Q: What does SCAN give for AgYbGe (space group P-62m)?
A: The C33 is 115 GPa, the C44 is 55.2 GPa and the C66 is 34.2 GPa.
When it is measured, the C33 is 39.7 GPa (ZrNiAl type, single crystal, 4.2 K, ultrasonic phase comparison), the C44 is 34.4 GPa (ZrNiAl type, single crystal, 4.2 K, ultrasonic phase comparison) and the C66 is 25 GPa (single crystal, 4.2 K, zero magnetic field, ultrasonic phase comparison).

Task: estimate the revTPSS result for C16 NiZr2.
Answer: C33 176 GPa, C44 30.4 GPa and C66 12.8 GPa
In experiments on NiZr2 (I4/mcm), the C33 is 147 GPa (CuAl2 (C16) type), the C44 is 23.99 GPa (single crystal, 293 K) and the C66 is 9.66 GPa (single crystal, 293 K).

Task: estimate the OFR2 result for gallium nitride.
Answer: C33 379 GPa, C44 90.5 GPa and C66 107 GPa
Experimentally, it has a C33 of 398 GPa (single crystal, 300 K), a C44 of 105 GPa (298 K) and a C66 of 115.1 GPa (wurtzite, single crystal, 303 K, resonant ultrasound spectroscopy with laser-Doppler interferometry).

Task: estimate the optB86b-vdW result for hexagonal ReB2 (space group P63/mmc).
Answer: C33 1018 GPa, C44 261 GPa and C66 240 GPa
In experiments on ReB2 (P63/mmc), the C33 is 1023 GPa (hexagonal ReB2 type, 295 K, resonant ultrasound spectroscopy), the C44 is 269 GPa (hexagonal ReB2 type, 295 K, resonant ultrasound spectroscopy) and the C66 is 241 GPa (hexagonal ReB2 type, 295 K, resonant ultrasound spectroscopy).

Q: What does PBE+D3 give for BN (space group F-43m)?
A: The C33 is 794 GPa, the C44 is 458 GPa and the C66 is 458 GPa.
In the lab, it shows a C44 of 480 GPa.

Task: estimate the BLYP result for lacunar spinel V4GaS8 (space group F-43m).
Answer: C33 99.9 GPa, C44 45.4 GPa and C66 45.4 GPa

Q: What does AM05 give for geversite (platinum diantimonide)?
A: The C33 is 239 GPa, the C44 is 49.9 GPa and the C66 is 49.9 GPa.
When PtSb2 (Pa-3) is measured, the C44 is 59 GPa (pyrite, single crystal, 298 K, ultrasonic pulse-echo).

Task: estimate the DFT (LDA) result for magnesium aluminate spinel.
Answer: C33 283 GPa, C44 149 GPa and C66 149 GPa
Experiment gives it a C44 of 157.58 GPa (spinel, single crystal, 298 K).

Q: What does vdW-DF2 give for spherocobaltite (cobalt carbonate)?
A: The C33 is 137 GPa, the C44 is 41.8 GPa and the C66 is 54.7 GPa.

Task: estimate the r2SCAN+D4 result for fluorite CdF2 (space group Fm-3m).
Answer: C33 194 GPa, C44 24.6 GPa and C66 24.6 GPa
Experimentally, it has a C44 of 21.8 GPa (cubic).

Q: What does r2SCAN+D4 give for cubic spinel germanium nitride?
A: The C33 is 412 GPa, the C44 is 247 GPa and the C66 is 247 GPa.

Task: estimate the DFT-HSE06 result for half-Heusler zirconium nickel tin.
Answer: C33 259 GPa, C44 76.4 GPa and C66 76.4 GPa

Task: estimate the DFT-PBEsol result for C15 V2Ta.
Answer: C33 274 GPa, C44 31.5 GPa and C66 31.5 GPa

Q: What does revPBE give for rock-salt LiCl (space group Fm-3m)?
A: The C33 is 41.5 GPa, the C44 is 23.3 GPa and the C66 is 23.3 GPa.
When it is measured, the C44 is 24.95 GPa (B1, single crystal, 298 K, adiabatic).

Task: estimate the B3LYP result for hcp Ho (space group P63/mmc) (remark: perhaps far from converged in the k-mesh).
Answer: C33 69.2 GPa, C44 25.7 GPa and C66 29.1 GPa
As measured, it has a C33 of 79.6 GPa (295 K, measured values compiled by Hearmon) and a C44 of 26.1 GPa (hcp, 300 K).

Task: estimate the rVV10 result for MnSiO3 (space group P21/c).
Answer: C33 233 GPa, C44 51.4 GPa and C66 38.2 GPa